Calculated properties

CdZnSe2 (Cm) / HSE06 / theoretical E_gap: 1.78 eV [expt.: CdZnSe2 (alloy, F-43m): band gap = 2.1 eV (experimental value quoted from Adachi's 2009 compilation)]
Cs₂HfCl₄Br₂ (C2/m) / vdW-DF2 / theoretical E_gap: 3.50 eV
Ba2In2O5 (Ima2), -1% biaxial strain in the (001) plane / r2SCAN / εs: 13.9
ScAgCuIn (F-43m), -2% biaxial strain in the (001) plane / PBEsol / cell volume per atom: 17.1 Å³/atom
Ta3Ir5 (Amm2) / PBEsol / density of states within about 0.2 eV of the Fermi energy: 0.557 states/eV per atom / shear modulus (VRH average): 151.8 GPa / E_Hill: 392.5 GPa / Poisson's ratio (Hill): 0.293 / longitudinal acoustic velocity (polycrystalline average): 5.019 km/s / polycrystalline transverse sound velocity: 2.715 km/s
cubic SrNiO₃ / PBEsol (remark: doubtful) / spin polarization P close to the Fermi level: -47.21 %
ZnCd₂C₃N₆ (C2/m), +2% biaxial strain parallel to (010) / PBEsol / cell volume per atom: 12.4 Å³/atom
ordered Mg₀.₇₅Zn₀.₂₅O (P6̄m2), +1.5% biaxial strain parallel to (0001) / LAK / strain energy per atom: 3.607 meV/atom / ⟨σ∥⟩ (tension positive): 3.545 GPa
HfSi₄C₅ (P3m1) / r2SCAN+D3(BJ) / wavenumber of the lowest-lying optical phonon at the Brillouin zone centre (negative if imaginary): 32.60 cm^-1 / ε∞ (isotropic average): 8.608 / isotropically averaged refractive index n(λ → ∞): 2.934
Co₂Ir₂Sb₄TeSe₃ (P1) / HSE06 / E_f: -0.44 eV/atom
V₃Al (Pm3̄n) / optB86b-vdW (remark: doubtful) / net magnetic moment μ: 0.14 Bohr magnetons per atom
Na₂Ni₃Se₄ (Fmmm) / r2SCAN / E_f: -0.62 eV/atom
RhPt₂Al₄ (R3̄m) / vdW-DF2 / cell volume per atom: 16.8 Å³/atom
Zn₅CdS₄Te₂ (Cm) / MACE-MPA-0 (machine-learned potential) / polycrystalline transverse sound velocity: 2.193 km/s / θD^el: 253.6 K
SrSnO3 (Cmcm), +1.6% uniaxial strain along [100] / r2SCAN / wavenumber of the lowest-lying optical phonon at the Brillouin zone centre (negative if imaginary): 91.74 cm^-1 / ε∞ (isotropic average): 3.978 / isotropically averaged refractive index n(λ → ∞): 1.994
Fe₃CoMn₂ (P4/mmm), 10 GPa / PBEsol (remark: doubtful) / wavenumber of the lowest-lying optical phonon at the Brillouin zone centre (negative if imaginary): 136.6 cm^-1
Ni₂AuCd (P4/mmm) / HSEsol+SOC / theoretical E_gap: 0.00 eV
Ag₂GeS₃ (Cmc2₁) / vdW-DF2 / E_f: -0.34 eV/atom [expt.: formation enthalpy = -198 kJ/mol (298 K, EMF)]
HfSnS₂Se₂ (Cm), ε_[001] = -3%, uniaxial / r2SCAN+D3(BJ) / strain energy per atom: 6.846 meV/atom / uniaxial stress σ (positive in tension): -3.026 GPa
SmNi₂P₂ (Fmmm), +1% biaxial strain parallel to (001) / PBEsol / lattice parameter a: 5.523 Å / length of lattice vector b: 5.530 Å / c: 9.315 Å / theoretical density: 7.696 g/cc / mean nearest-neighbour distance: 2.415 Å / shortest Ni–X distance (X in the first shell): 2.268 Å
FeNi₂Te₄ (C2/m) / r2SCAN / theoretical density: 8.132 g/cc / mean nearest-neighbour distance: 2.562 Å / lattice parameter a: 12.48 Å / length of lattice vector b: 3.897 Å / c: 6.638 Å / conventional unit-cell parameter β: 120.1 °
SnS (P3m1), +0.75% biaxial strain in the (0001) plane / HSE06 / theoretical minimum vertical band gap: 1.719 eV [expt.: unstrained SnS (alpha-SnS, orthorhombic Pnma): smallest direct gap = 1.3 eV (single crystal, 300 K, spectroscopic ellipsometry)]
ZrTaAu8 (Cmmm) / SOGGA / density of states within about 0.2 eV of the Fermi energy: 0.503 states/eV per atom
BaCaAg₂Te₂F₂ (P4mm), 3 GPa / DD-RSH-CAM / theoretical E_gap: 2.83 eV